Formula & Symmetry & System & measured & Method & Remark & Result \\
\hline
Ir$_4$As$_4$Se$_3$S & R3 & - & - & GGA-PBEsol & - & V/N 17 Å^3/atom \\
Ca1 Mo1 Se4 & I4$_{1}$/a, no. 88 & - & - & PET-OMat-S (machine-learned potential) & - & formation energy from the elements -0.7 eV/atom \\
CaIn$_2$PbBr$_6$ & R3 & -1.5% [0001] uniaxial strain & - & SevenNet-0 (machine-learned potential) & - & V/N 37 Å^3/atom \\
Mg$_5$PdAl & P4/mmm & - & - & SG4 & without LO-TO splitting & highest phonon wavenumber at q = 0 (without LO–TO splitting) 284 1/cm \\
CuMnAs & P4/nmm & -2% equibiaxial strain in (001) & - & HSE12 & not the ground state; doubtful: it relaxed to a cell whose proportions differ from the given one's by over 8% & calculated bandgap energy 0.0 eV \\
BaAgBr3 & C2/m & - & - & GGA-PBEsol & - & V/N 32 Å^3/atom \\
CaMg$_3$Sc$_2$Ag$_6$ & I4mm & - & - & r2SCAN+D3(BJ)-ATM & - & formation energy from the elements -0.2 eV/atom \\
2H-CuAlO$_2$ & - & +0.8% equibiaxial strain in (10$\bar{1}$0) & unstrained CuAlO2 (delafossite 3R, R-3m): highest zone-centre phonon = 773 cm⁻¹ (powder, 300 K, Raman spectroscopy) & r²SCAN & without LO-TO splitting & highest phonon wavenumber at q = 0 (without LO–TO splitting) 851 1/cm \\
B8 BaO & - & -3% equibiaxial strain in (11$\bar{2}$0) & unstrained BaO (rock salt, Fm-3m): density = 5.992 g/cm³ (298 K, X-ray density) & HSE06 & - & unit-cell parameter a 3.725 Å; cell parameter along the c axis 6.397 Å; ρ 6.438 g/cc; average nearest-neighbor distance 2.655 Å; shortest O–X distance (X in the first shell) 2.655 Å; maximum first-shell bond length around oxygen 2.732 Å \\
Cd$_2$SnGeN$_4$ & I$\bar{4}$ & - & - & HSE06 & - & effective mass of electrons 0.12 m0 \\
Cu$_2$Ga$_2$O$_5$ & R3m & - & - & r²SCAN & - & V/N 11 Å^3/atom \\
MgCu$_2$GeTe$_4$ & I$\bar{4}$2m & +1.5% equibiaxial strain in (001) & - & r²SCAN & - & lattice strain perpendicular to the (001) planes -1.819 % \\
CsICl$_2$ & R$\bar{3}$m & - & volume = 35.27 Å³/atom (diffraction) & r²SCAN & - & V/N 36 Å^3/atom \\
ScB2C2 & I4/mcm & - & - & PET-MAD-S 1.6 (machine-learned potential) & without LO-TO splitting & highest phonon wavenumber at q = 0 (without LO–TO splitting) 1368 1/cm \\
BaTiP$_2$ & R$\bar{3}$m & in the unit cell of BaZrP$_2$ & - & LDA & - & calculated bandgap energy 0.0 eV \\
LaYBi2 & R-3m & +1% biaxial strain in the (10-10) plane, other dimensions held & - & MACE-MPA-0 (machine-learned potential) & - & lowest ω$_{opt}$(Γ) (< 0 if imaginary) 76.12 1/cm \\
Fe$_2$Mn$_3$Ni & C2/m & - & - & PET-OMat-S (machine-learned potential) & not the ground state; without LO-TO splitting & highest phonon wavenumber at q = 0 (without LO–TO splitting) 273 1/cm \\
InAlPAs & R3m & external pressure of 3 GPa & - & LDA (VWN) & - & calculated minimum direct energy gap 1.234 eV \\
BaSrBi$_2$O$_2$Se$_3$ & Cm & - & - & r²SCAN & - & V/N 26 Å^3/atom \\
GaB2P2Sb & P3m1 & - & - & r2SCAN+D4 & doubtful: it includes the strain energy of another functional's geometry & formation energy from the elements 0.0 eV/atom \\
Rb$_2$MgCdAs$_2$ & P$\bar{4}$m2 & - & - & GGA-PBEsol & - & formation energy from the elements -0.5 eV/atom \\
ZrTiPd & P4/nmm & -0.8% equibiaxial strain in (001) & - & r²SCAN & - & lattice strain perpendicular to the (001) planes 1.325 % \\
NaGaO2 & R-3m & - & - & r²SCAN & - & lowest ω$_{opt}$(Γ) (< 0 if imaginary) 177.7 1/cm; one-third of the trace of the high-frequency dielectric tensor 3.299; direction-averaged n(0) 1.816; n$_e$ − n$_o$ -0.175 \\
Sn$_3$SSe$_5$ & R3 & sheared by +2.4% between the [1$\bar{1}$00] and [11$\bar{2}$0] axes & - & r2SCAN+D3(BJ) & - & ΔE vs. the undeformed cell 1.945 meV/atom; tangential stress 1.008 GPa \\
RuRh$_3$ & Cmmm & - & - & HSE06 & without LO-TO splitting & highest phonon wavenumber at q = 0 (without LO–TO splitting) 237 1/cm \\
beta-CuCNS & P6$_3$mc & -0.5% equibiaxial strain in (10$\bar{1}$0) & unstrained CuCNS (P63mc): a = 3.85, c = 10.938 Å; unstrained CuCNS (phase not stated): density = 2843 kg/m³ (298 K) & r²SCAN & - & cell parameter along the c axis 10.86 Å; ρ 2.989 g/cc; average nearest-neighbor distance 1.467 Å; shortest Cu–X distance (X in the first shell) 1.881 Å; maximum first-shell bond length around copper 1.881 Å; lattice strain perpendicular to the (10$\bar{1}$0) planes 0.608 % \\
CaF2-type CoSi$_2$ & - & +1% equibiaxial strain in (111) & unstrained CoSi2 (Fm-3m): plasma energy = 5.8 eV (optical) & LDA & - & electronic DOS in a window of about ±0.2 eV centered on the Fermi energy 0.341 states/eV per atom; mean Fermi velocity ⟨v$_F$⟩ 7.492 10⁵ m/s; intraband plasma frequency ω$_p$ (isotropic average) 6.484 eV; Drude plasma frequency for light polarized in the basal plane 6.458 eV; bare c-axis plasma frequency ω$_p$,c 6.534 eV; direction-averaged ρλ 9.248 10⁻¹⁶ Ω m² \\
ZrNb3C2N2 & P4/mmm & - & - & GGA-PBEsol & - & stiffness matrix element C33 711.5 GPa; stiffness matrix element C44 151.7 GPa; Poisson's ratio (Hill) 0.240; v$_L$ (polycrystal) 8.449 km s⁻¹; transverse sound velocity v$_t$ of the polycrystalline aggregate 4.944 km s⁻¹; Debye temperature Θ$_D$ from the average sound velocity 731.4 K \\
ordered AgGa$_{1.5}$Al$_{1.5}$ & R32 & - & - & GGA-PBEsol & - & lowest ω$_{opt}$(Γ) (< 0 if imaginary) 49.23 1/cm \\
NbWSSe$_3$ & P3m1 & - & - & rVV10 & - & stiffness matrix element C33 58.55 GPa; stiffness matrix element C44 9.70 GPa; Poisson's ratio (Hill) 0.271 \\
Hf$_2$Ge & I4/mcm & +1% [110] uniaxial strain & - & PET-MAD-S 1.6 (machine-learned potential) & - & ΔE vs. the undeformed cell 1.052 meV/atom; uniaxial normal stress (compression negative) 1.823 GPa \\
ordered In$_{0.5}$Ga$_{0.5}$N & R$\bar{3}$m & +0.8% equibiaxial strain in (10$\bar{1}$0) & In0.5Ga0.5N (alloy, wurtzite, P63mc): band gap = 1.75 eV (film, 295 K, optical absorption) & N12 & - & calculated bandgap energy 0.7 eV \\